First-principles data

DFT-PBEsol run on SrNi2GaAl (I-4m2) finished: mean atomic volume = 17 Å^3/atom
DFT-PBEsol run on ZnGaAlS4 (I-4) finished: mean atomic volume = 20 Å^3/atom
r²SCAN+D3(BJ) run on C26H12Br4FeO2S12 (C2/c), (001) biaxial strain, ε = +2% finished: mean atomic volume = 15 Å^3/atom [expt.: unstrained C26H12Br4FeO2S12 (C2/c): volume = 15.47 Å³/atom (296 K, diffraction)]
vdW-DF2 run on CsCl-type CsBr (Pm-3m) finished: mean atomic volume = 43 Å^3/atom
DFT-r2SCAN run on ordered InP0.5As0.25Sb0.25 (Pmm2) finished: mean atomic volume = 29 Å^3/atom
r²SCAN+SOC run on M-niobium pentoxide, under uniaxial strain of +2% in the [110] direction finished: mean atomic volume = 14 Å^3/atom [expt.: unstrained Nb2O5 (I4/mmm): volume = 14.29 Å³/atom (diffraction)]
DFT-r2SCAN run on LaPtGa2 (Cmmm), (010) biaxial strain, ε = -3% finished: mean atomic volume = 20 Å^3/atom
DFT-HSE06 run on lithium oxide (Li2O) (Pnma), (100) biaxial strain, ε = -1.5% finished: mean atomic volume = 7 Å^3/atom [expt.: unstrained Li2O (Fm-3m): volume = 8.23 Å³/atom (diffraction)]
DFT (LDA) run on K2MoF6 (P-3m1) finished: mean atomic volume = 13 Å^3/atom
DFT-PBEsol run on YNi2B2 (Fddd), +2% uniaxial strain along [001] finished: mean atomic volume = 12 Å^3/atom
DFT-PBEsol run on SrCaMgPAs (Cmc21), +2.4% biaxial strain in the (100) plane finished: mean atomic volume = 26 Å^3/atom
PET-OMAD-S (machine-learned potential) run on BeCdPb2As4 (I-4), -2.4% uniaxial strain along [110] finished: mean atomic volume = 26 Å^3/atom
PBEsol+SOC run on UCo4Sn (F-43m), under uniaxial strain of +1% in the [111] direction finished: mean atomic volume = 13 Å^3/atom
r²SCAN+D3(BJ) run on TiTa2S2Se4 (P3m1) finished: mean atomic volume = 22 Å^3/atom
HSE06+D3 run on CTe2 (P42/mnm) finished: mean atomic volume = 40 Å^3/atom
rVV10 run on C26H12S8 (P-1) finished: mean atomic volume = 13 Å^3/atom [expt.: volume = 12.85 Å³/atom (113 K, diffraction)]